Computed values

Compound & Space group & Case & Method & Remark & Result & experimental value \\
\hline
In4 S2 Se1 Te1 & P3m1, no. 156 & - & PET-MAD-S 1.6+D3(BJ) (machine-learned potential) & - & single-crystal elastic constant C44 10.20 GPa & - \\
Si7C6Ge & Imm2 & +1.6% uniaxial strain along [001], other dimensions held & PET-OMat-S (machine-learned potential) & - & total energy per atom referenced to zero strain 2.829 meV per atom; uniaxial stress (tension positive) 4.930 GPa & - \\
Ta3Ru2 & P4/mmm & -0.5% biaxial strain in the (100) plane & PET-MAD-S 1.6 (machine-learned potential) & - & total energy per atom referenced to zero strain 0.388 meV per atom; average in-plane stress (tensile positive) -0.818 GPa & - \\
K$_{2}$TeOF$_{4}$ & Cmcm & - & GGA-PBEsol & - & volume 17.1 Å³ per atom & volume 17.95 Å³/atom (diffraction) \\
PbLi$_{8}$O$_{6}$ & R$\bar{3}$ & - & HSE06@PBE & - & calculated band gap E$_{g}$ 4.03 eV & - \\
wurtzite ZnO & P63mc & -0.5% uniaxial strain along [11-20] & PBE0@PBE & - & calculated direct gap E$_{g}$,dir 3.274 eV & unstrained ZnO (P63mc): band gap 3.4 eV (298 K) \\
TaWC2 & P4/mmm & on the lattice of TaNbC2 & GGA-PBE & - & average DOS within approximately ±0.2 eV of the Fermi level 0.429 states/eV per atom; avg. Fermi velocity v$_{F}$ 7.866 10⁵ m/s; Voigt–Reuss–Hill shear modulus 185.0 GPa; Young's modulus (Voigt–Reuss–Hill average) 459.4 GPa; single-crystal elastic constant C11 525.9 GPa; single-crystal elastic constant C12 253.1 GPa & - \\
SiC7 & P-43m & - & LAK & - & formation energy per atom 0.43 eV atom⁻¹ & - \\
Nb$_{2}$TaN$_{3}$ & P$\bar{6}$m2 & - & PET-OMat-S (machine-learned potential) & - & volume 11.1 Å³ per atom & - \\
V$_{5}$ZrCN$_{5}$ & P3m1 & +2% equibiaxial strain in (0001) & r²SCAN & - & volume 9.5 Å³ per atom & - \\
SnSc$_{3}$C & Pm$\bar{3}$m & - & RPBE & - & bulk modulus B$_{0}$ 95 GPa & - \\
Al$_{2}$Zr$_{4}$CN & P$\bar{3}$m1 & -1.2% equibiaxial strain in (0001) & GGA-PBEsol & - & a 3.225 Å; c lattice constant 14.49 Å; theoretical density 5.660 g/cm3; average nearest-neighbour interatomic distance 2.436 Å; minimum first-shell distance around Zr 2.246 Å; largest Zr–ligand distance in the first coordination shell 2.259 Å & - \\
Ti$_{2}$PbSrO$_{6}$ & P4/mmm & +1% equibiaxial strain in (001) & HSE03 & - & calculated band gap E$_{g}$ 3.08 eV & Pb0.5Sr0.5TiO3 (alloy): optical gap 3.55 eV (film) \\
Sn3C2Ge & P3m1 & at 2 GPa & LAK & - & average DOS within approximately ±0.2 eV of the Fermi level 0.227 states/eV per atom & - \\
inverse spinel Ga$_{2}$MgO$_{4}$ & Imma & +2.25% strain along [001], no Poisson relaxation & GGA-PBE & doubtful: the differences between the cells may be largely numerical noise or rounding & hole effective mass (harmonic mean over directions) 1.524 m₀ & - \\
PbGeSi10 & Cm & - & r²SCAN & - & volume 21.6 Å³ per atom & - \\
InScAl2N4 & P3m1 & on the lattice of InGaAl2N4 & GGA-PBE & - & electron effective mass m* 0.32 m₀ & - \\
Cd$_{4}$PbS$_{4}$Se & I$\bar{4}$m2 & +1.5% equibiaxial strain in (100) & LDA & - & total energy per atom referenced to zero strain 2.774 meV per atom; average in-plane stress (tensile positive) 1.220 GPa & - \\
Ba2ZrTiO6 & P4mm & +1% uniaxial strain along [100] & rigid-ion Morse (force field) & - & lowest zone-centre optic mode frequency (negative when imaginary) 104.5 cm⁻¹ & - \\
BiHgCaF & P4/nmm & - & optB88-vdW & - & average DOS within approximately ±0.2 eV of the Fermi level 0.114 states/eV per atom & - \\
TaAlPb$_{2}$O$_{6}$ & P4/mmm & -1% equibiaxial strain in (001) & PET-OMAD-S+D3(BJ) (machine-learned potential) & - & total energy per atom referenced to zero strain 3.030 meV per atom; average in-plane stress (tensile positive) -4.133 GPa & - \\
VCrO$_{3}$ & R3c & +1% (0001) biaxial strain, out-of-plane dimension fixed & GGA-PBEsol & - & magnetic moment per atom 0.20 μB per atom & - \\
KLiO8I2 & R-3m & - & GGA-PBEsol & - & calculated direct gap E$_{g}$,dir 2.045 eV & - \\
rock-salt HgS & - & in the unit cell of CdS & PBEsol+SOC & - & average DOS within approximately ±0.2 eV of the Fermi level 0.438 states/eV per atom; avg. Fermi velocity v$_{F}$ 5.994 10⁵ m/s & - \\
Al4SbP3 & P-43m & +1% uniaxial strain along [001] & GW (G₀W₀@PBE) & - & calculated direct gap E$_{g}$,dir 1.146 eV & - \\
TaLi$_{3}$O$_{4}$ & Pmn2$_{1}$ & - & HSEsol & - & calculated band gap E$_{g}$ 6.72 eV & TaLi3O4 (alloy, Fm-3m): band gap 4.65 eV \\
HfSrO$_{2}$F$_{2}$ & R3m & - & WC & - & calculated band gap E$_{g}$ 4.61 eV & - \\
Al$_{6}$MoTi & Cmmm & - & SCAN & - & volume 15.1 Å³ per atom & - \\
Hg2MgTe3 & Imm2 & - & GGA-PBE & - & theoretical density 6.200 g/cm3; average nearest-neighbour interatomic distance 2.841 Å; a 4.696 Å; unit-cell parameter b 14.01 Å; c lattice constant 6.580 Å; average Mg-site bond length (4 nearest neighbors) 2.824 Å & - \\
MoTiS$_{2}$Te$_{2}$ & P3m1 & - & r2SCAN+rVV10 & - & average DOS within approximately ±0.2 eV of the Fermi level 0.292 states/eV per atom & - \\
Rh2O3(II)-type Ga$_{2}$O$_{3}$ & - & +1.2% equibiaxial strain in (001) & GGA-PBEsol & - & hole effective mass (harmonic mean over directions) 1.592 m₀; total energy per atom referenced to zero strain 3.151 meV per atom; average in-plane stress (tensile positive) 4.695 GPa & - \\
Sn$_{3}$Ge$_{5}$C$_{2}$ & Imm2 & +1.5% equibiaxial strain in (001) & MACE-MPA-0 (machine-learned potential) & - & total energy per atom referenced to zero strain 1.957 meV per atom; average in-plane stress (tensile positive) 0.988 GPa & - \\